Calculated properties

Within PBE+D3(BJ), an ultrathin sheet of Ta₂PdSe₆ (C2/m) (1-layer-thick film) is found to have a work function of 5.06 eV.
Within PBEsol, a thin (10-10)-oriented layer of Pd (thickness of about 9 Å, with substitution of the outermost Pd by Co) is found to have a work function of 5.04 eV.
The (10-10) face of CoAl (P6₃/mmc) (9.3 Å thick) was studied in PBE (remark: doubtful: the cells may differ in a second way, such as a distortion that only some of them made, so their differences needn't come from the stated change), where its work function equals 4.19 eV.
Measurements on the (10-10) surface of Ru (P63/mmc) find a work function of 4.6 eV (single crystal, (10-10) face, recommended from several methods). The (10-10) face of Ru (9.4 Å thick) was studied in RPBE, where its work function equals 4.31 eV.
The (010) face of PtNiGe₂ (Pmc2₁) (17.9 Å thick) was studied in PBE, where its work function equals 4.69 eV.
When the (110) surface of Pt (Fm-3m) is measured, the work function is 5.4 eV ((110) face). Within RPBE+SOC, the (110) face of Pt (4.2 Å thick) is found to have a work function of 5.06 eV.
Within PBEsol, the (10-10) face of AuZnGa (P-62m) (18.8 Å thick) is found to have a work function of 4.70 eV.
A (010) film of PtNiSi2 (about 12 Å thick (on the ordered crystal's own axes), with Ir for the outermost Pt) was studied in LDA, where its work function equals 5.09 eV.